DFT results

crystal & space group & case & method & remark & volume [Å³ per atom] & experiment \\
\hline
VH4O2BrCl & Cm & - & HSE06 & not the ground state & 14.6 & - \\
Cr₃Ti & Immm & - & r²SCAN & - & 12.4 & - \\
YIn2Ga2 & I4/mmm & - & WC & - & 23.2 & - \\
BaSrMo2O8 & Pm & -1.6% biaxial strain in the (100) plane & GGA-PBEsol & - & 15.8 & - \\
Cd₅MgS₆ & Cm & - & r²SCAN & - & 24.9 & - \\
Li2ClBr & P-4m2 & at 0.5 GPa & r²SCAN & - & 22.2 & - \\
In₃Mg & I4/mmm & - & OFR2 & - & 23.7 & - \\
KHBr₂ & R-3m & - & HSE06 & - & 37.4 & - \\
C₂H₃CuClN & P2₁/m & - & rVV10 & - & 12.7 & - \\
PtTiSi & F-43m & +0.5% biaxial strain parallel to (001) & PET-MAD-S 1.6 (machine-learned potential) & - & 16.9 & - \\
Mn₂EuP₂ & P-3m1 & - & HSE06 & doubtful & 22.2 & - \\
CuPdSr₂ & R3m & - & CHGNet 0.3.0 (machine-learned potential) & - & 31.9 & - \\
Sn₃Ge₃S₃Te₂Se & Cm & - & PET-MAD-S 1.6 (machine-learned potential) & - & 26.6 & - \\
Al₂InScN₄ & P-4m2 & under 15 GPa pressure & r²SCAN+rVV10 & - & 11.6 & - \\
Pt₄Ir & I4/m & - & MS-PBEl & - & 14.7 & - \\
WNbTi₂N₂ & P4mm & - & r²SCAN & - & 12.3 & - \\
Sn3Pt2S8Se2 & P3m1 & -1% uniaxial strain along [11-20] & r²SCAN+D3(BJ) & - & 21.8 & - \\
Ca4Pd & Pm-3m & - & PET-OMat-S (machine-learned potential) & - & 36.9 & - \\
PbHfO3 & R3m & -2.25% biaxial strain in the (0001) plane & WC & - & 13.9 & unstrained PbHfO3 (Pbam): volume 14.12 Å³/atom (diffraction) \\
Sn3S2Te4 & P3m1 & - & LDA & - & 26.4 & - \\
Ca₂AsPS₆ & R3 & - & HSE06+D3 & - & 25.1 & - \\
Ag₂ZrLaSb₂ & P-3m1 & - & r²SCAN & - & 23.9 & - \\
CuNb₂ & P4/nmm & - & PET-OMAD-S (machine-learned potential) & - & 15.7 & - \\
Fe₂MnGd₂ & Immm & under 2.5 GPa pressure & PET-OMat-S (machine-learned potential) & doubtful: it relaxed to a cell whose proportions differ from the given one's by over 8% & 17.9 & - \\
Li₂SiTe₃ & Cc & - & GGA-PBEsol & - & 28.6 & - \\
Heusler InCu₂Lu & Fm-3m & - & r²SCAN & - & 17.1 & volume 17.24 Å³/atom (diffraction) \\
ScIn4N5 & I-4m2 & - & r²SCAN+rVV10 & - & 15.2 & - \\
Zn₂Pt₂Rh₂MoNb & C222 & - & GGA-PBEsol & - & 14.4 & - \\
Co₂N & Pnnm & +1.6% biaxial strain parallel to (001) & r²SCAN+rVV10 & - & 9.0 & unstrained Co2N (Pnnm): volume 9.52 Å³/atom (diffraction) \\
Ir₃Ru₂NiSc₆ & C2/m & - & MACE-MPA-0 (machine-learned potential) & - & 16.5 & - \\
ZnAu₂CdBa & F222 & - & r²SCAN & - & 24.4 & - \\
cubic perovskite TiSrO₃ & - & - & r²SCAN+D3(BJ) & - & 11.8 & volume 11.85 Å³/atom (diffraction) \\